InAl2Sb3 (I-4m2); PBEsol (remark: without LO-TO splitting); highest zone-center phonon: 322 cm⁻¹
W2SiN (P4/mmm, #123); PET-OMat-S (machine-learned potential); formation energy: 0.8 eV per atom
AlN; r2SCAN; lowest optical phonon at the zone centre (negative if imaginary): 249.5 cm⁻¹
In4Sb3N (P-43m, #215); PET-MAD-S 1.6 (machine-learned potential); volume: 29 Å³ per atom
Hf2Nb2Mo2C5 (Cm, #8), under biaxial strain of +1.6% in the (001) plane; r2SCAN; density of states within about 0.4 eV of the Fermi level: 0.340 states/eV per atom; energy relative to the unstrained cell: 9.066 meV/atom; mean in-plane stress, positive in tension: 7.253 GPa
TiNbO4 (Cmmm, #65); WC; volume: 11 Å³ per atom
MoVS3Te (P3m1, #156), under biaxial strain of +2.4% in the (0001) plane; PBE+D3(BJ) (remark: doubtful: the average over energy may be far from the value at the Fermi level itself, and can even change the other way); density of states within about 0.2 eV of the Fermi level: 0.401 states/eV per atom; spin polarisation near the Fermi level: -60.64 %
CaTiAsBr (Pmm2, #25), cell parameters taken from CaTiAsI; PBEsol; magnetic moment: 0.5 μB per atom
ScInO3 (P63/mmc, #194); PBEsol; static dielectric constant: 16
La2SO6 (C2/c), +1.6% biaxial strain in the (010) plane, other dimensions held; PBE; mean distance to the nearest neighbour: 1.896 Å; shortest distance from O to its first shell of neighbours: 1.489 Å; longest distance from O to its first shell of neighbours: 2.461 Å
cubic SrRuO3 (Pm-3m, #221), at a pressure of 7.5 GPa; PBE; spin polarisation near the Fermi level: 4.91 %; largest spin moment on one atom: 0.860 μB; vs observed: SrRuO3 (Pnma) at ambient pressure: ordered moment = 1.4 μB (for Ru, neutron powder diffraction)
CsCoMo2O8 (P-1, #2); r2SCAN; largest spin moment on one atom: 3.090 μB
SrHg2As2 (P-3m1, #164); SevenNet-l3i5 (machine-learned potential); volume: 27 Å³ per atom
LuMnNi4In2 (R-3m, #166), (0001) plane strained biaxially by +1.6%, remaining dimensions unchanged; PBE; magnetic moment: 0.5 μB per atom
Cd2Si2As3I3 (Cm, #8); r2SCAN; calculated band gap: 0.0 eV
In2AlAsSb2 (P3m1, #156), under biaxial strain of +1% in the (0001) plane; r2SCAN; energy relative to the unstrained cell: 2.060 meV/atom; mean in-plane stress, positive in tension: 1.059 GPa
W2C (Pbcn), +0.8% uniaxial strain along [001]; PBEsol; lowest optical phonon at the zone centre (negative if imaginary): 102.8 cm⁻¹
Hf2ZrVO8 (Cmmm, #65), (001) plane strained biaxially by -3.6%, remaining dimensions unchanged; PBEsol+U; largest spin moment on one atom: 0.960 μB
ordered Hf0.125Zr0.5Ti0.375Si (Pm, #6), under biaxial strain of -1.5% in the (001) plane; PBE; lattice constant a: 6.730 Å; lattice constant b: 3.685 Å; lattice constant c: 10.51 Å; density: 5.811 g/cm³; mean distance to the nearest neighbour: 2.536 Å; shortest distance from Ti to its first shell of neighbours: 2.569 Å
LiSbF6 (R-3, #148); PBEsol (remark: without LO-TO splitting); highest zone-center phonon: 636 cm⁻¹
Li2ScTa (Pmm2, #25), +1.5% strain along [100], no Poisson relaxation; PBEsol (remark: doubtful: the average over energy may be far from the value at the Fermi level itself, and can even change the other way); density of states within about 0.2 eV of the Fermi level: 0.824 states/eV per atom
CSi5 (I-4m2, #119); PBEsol; volume: 16 Å³ per atom
GeO2 (I41/amd, #141); PBEsol; volume: 11 Å³ per atom; vs observed: GeO2 (P42/mnm): volume = 9.26 Å³/atom (diffraction)
PdAgCu2 (P4/mmm, #123); PET-OMAD-S (machine-learned potential); volume: 13 Å³ per atom
Fe2CoNi (Fm-3m, #225), at a pressure of 6 GPa; PBEsol; lattice constant a: 5.572 Å; density: 8.803 g/cm³; mean distance to the nearest neighbour: 2.413 Å; shortest distance from Fe to its first shell of neighbours: 2.413 Å; longest distance from Fe to its first shell of neighbours: 2.413 Å; change in volume: -2.685 %
MgZn2HgSe4 (Pmm2); PBE (remark: without LO-TO splitting); highest zone-center phonon: 293 cm⁻¹
Sn5S4Se (Immm), +1% biaxial strain in the (001) plane; PET-MAD-S 1.6 (machine-learned potential); energy relative to the unstrained cell: 1.384 meV/atom; mean in-plane stress, positive in tension: 0.892 GPa
ordered Cs0.75Rb0.25Cl (Cmmm, #65), (001) plane strained biaxially by +2%, remaining dimensions unchanged; HSE06@PBE; calculated band gap: 6.0 eV
FeI3O9 (P63, #173); PBE (remark: not the ground state); volume: 16 Å³ per atom
Sn2PtS6 (P-3m1, #164); LDA; bulk modulus: 50 GPa
Sn3Se4S2, freestanding sheet, uniaxially strained in-plane by -1%, normal to a shortest lattice vector; r2SCAN; lattice constant a: 6.563 Å; lattice constant b: 11.23 Å; mean distance to the nearest neighbour: 2.632 Å; height between the outermost atoms: 3.191 Å; shortest distance from S to its first shell of neighbours: 2.575 Å; longest distance from S to its first shell of neighbours: 2.609 Å
ordered Ga0.5Al0.5N (Cm, #8); CHGNet 0.3.0 (machine-learned potential); volume: 11 Å³ per atom